DFT results

PBEsol gives orthorhombic ordered MnPd<sub>2</sub>Si<sub>0.5</sub>Ge<sub>0.5</sub> [Amm2, no. 38] (ferromagnetic (100) planes stacked antiferromagnetically) a magnetic moment of 0.01 μB per atom. r²SCAN gives monoclinic MnFeCo<sub>3</sub>PtNi<sub>2</sub> [P2/m, no. 10] ((001) plane strained biaxially by +1.2%) a magnetic moment of 1.71 μB per atom. HSE06 predicts that monoclinic Pd<sub>3</sub>Fe<sub>7</sub> [C2/m, no. 12] has a magnetic moment of 2.27 μB per atom. vdW-DF-C09 predicts that tetragonal Ir<sub>2</sub>MnZn<sub>5</sub> [I4/mmm, no. 139] has a magnetic moment of 0.45 μB per atom. LDA predicts that MoCl4 [Cmmm] has a magnetic moment of 0.00 μB per atom. HSE06 predicts that Mg2LaSmCu4 [P-6m2] (+0.5% uniaxial strain along [0001]) has a magnetic moment of 0.77 μB per atom. OFR2 predicts that tetragonal HfFe<sub>6</sub>Ir [P4/mmm, no. 123] (lattice parameters set to VFe<sub>6</sub>Ir values) has a magnetic moment of 1.66 μB per atom. r²SCAN predicts that tetragonal Ba<sub>2</sub>IrCuO<sub>6</sub> [I4/m, no. 87] (remark: doubtful) has a magnetic moment of 0.28 μB per atom. PBEsol gives MnCo3Ga2 [P-3m1] (+2.4% uniaxial strain along [1-100]) a magnetic moment of 0.73 μB per atom. rev-vdW-DF2 predicts that NiO [I4/m] (on the lattice of SnO) has a magnetic moment of 0.78 μB per atom. WC predicts that cubic HfFe<sub>2</sub> [Fd-3m, no. 227] (up-up-down-down spin configuration) has a magnetic moment of 0.00 μB per atom. When HfFe2 (Fd-3m) is measured, the net moment is 1.12 μB/atom (at 4.2 K). r²SCAN gives tetragonal Co<sub>2</sub>NiPd [P4/nmm, no. 129] (lattice parameters set to Co<sub>2</sub>PtPd values) a magnetic moment of 1.25 μB per atom.